Calculated properties

[r²SCAN] Sr2MgB2O6 [C2/m]: calculated minimum direct energy gap = 5.45 eV [experimental value: optical gap 7.21 eV (single crystal, UV cut-off edge in transmission)]
[r²SCAN] Fe4MnSe4 [P-43m]: calculated minimum direct energy gap = 0.45 eV
[GGA-PBE] half-Heusler ZnLiAs [F-43m]: calculated minimum direct energy gap = 0.54 eV [experimental value: band gap 1.51 eV (300 K, optical absorption edge)]
[HSE] Mo2ScCuO8 [C2/m]: calculated minimum direct energy gap = 3.50 eV